We ran DFT (r2SCAN) on Ba3HfO5 [Amm2] and found that its bulk modulus B is 103 GPa.
When As₄CdMgSi₂ [I4̄, No. 82] is calculated with r2SCAN+rVV10, the bulk modulus B is 69 GPa.
We ran DFT-PBEsol on rutile O₂V and found that its bulk modulus B is 246 GPa. Experiment gives O2V (monoclinic M1, P21/c) a bulk modulus of 194 GPa (single crystal, 300 K, single-crystal XRD equation of state).
We ran DFT (r2SCAN) on NbRh₅Se [P4/mmm, No. 123] and found that its bulk modulus B is 214 GPa.
We ran DFT-PBEsol on TiCrFe2Sb2 [I-42d] and found that its bulk modulus B is 171 GPa.
When Ge₃S₆Sn [P2₁, No. 4] is calculated with DFT (r2SCAN), the bulk modulus B is 13 GPa.
When Cd₃I₅ [C2/m, No. 12] is calculated with r2SCAN+rVV10, the bulk modulus B is 14 GPa.
When LiO₂Ti [I4₁/amd, No. 141] is calculated with DFT (r2SCAN), the bulk modulus B is 174 GPa.
We ran DFT (r2SCAN) on AlH₁₂Pd₃Sr₃ [R3̄m, No. 166] and found that its bulk modulus B is 77 GPa.
When SbSe₃Ta₅ [Cm, No. 8] is calculated with r2SCAN+rVV10, the bulk modulus B is 138 GPa.
When Pb₂RaSe₂Te [P3̄m1, No. 164] is calculated with r2SCAN+rVV10, the bulk modulus B is 45 GPa.
When SeTe₃W₂ [P6̄m2, No. 187] is calculated with r2SCAN+rVV10, the bulk modulus B is 43 GPa.
When InN₄NbZn₂ [Pmn2₁, No. 31] is calculated with r2SCAN+rVV10, the bulk modulus B is 159 GPa.
When hexagonal Al₂CaO₄ is calculated with DFT (r2SCAN), the bulk modulus B is 85 GPa.
We ran r2SCAN+rVV10 on Mn₃O₁₀Re₂ [R3̄m, No. 166] and found that its bulk modulus B is 20 GPa.
We ran DFT (r2SCAN) on DyNi₂P₂ [I4/mmm, No. 139] and found that its bulk modulus B is 160 GPa.
When N₃Ti₂V [Pnma, No. 62] is calculated with DFT (r2SCAN), the bulk modulus B is 283 GPa.
We ran DFT (r2SCAN) on HgMgP₄Si₂ [I4̄, No. 82] and found that its bulk modulus B is 82 GPa.
We ran DFT (r2SCAN) on C₂Mo₂NRh₂Ti₂ [P6₃mc, No. 186] and found that its bulk modulus B is 268 GPa.
We ran DFT (r2SCAN) on KO₆PaSrZr [P2₁, No. 4] and found that its bulk modulus B is 130 GPa.
When Rh₃Zn₄ [R3̄, No. 148] is calculated with DFT (r2SCAN), the bulk modulus B is 181 GPa.
We ran r2SCAN+rVV10 on La3ScO [Pm-3m] and found that its bulk modulus B is 60 GPa.
When ScHfZn4 [F-43m] is calculated with DFT (r2SCAN), the bulk modulus B is 105 GPa.
When Sr2BiAlO6 [P21/c] is calculated with DFT (r2SCAN), the bulk modulus B is 153 GPa.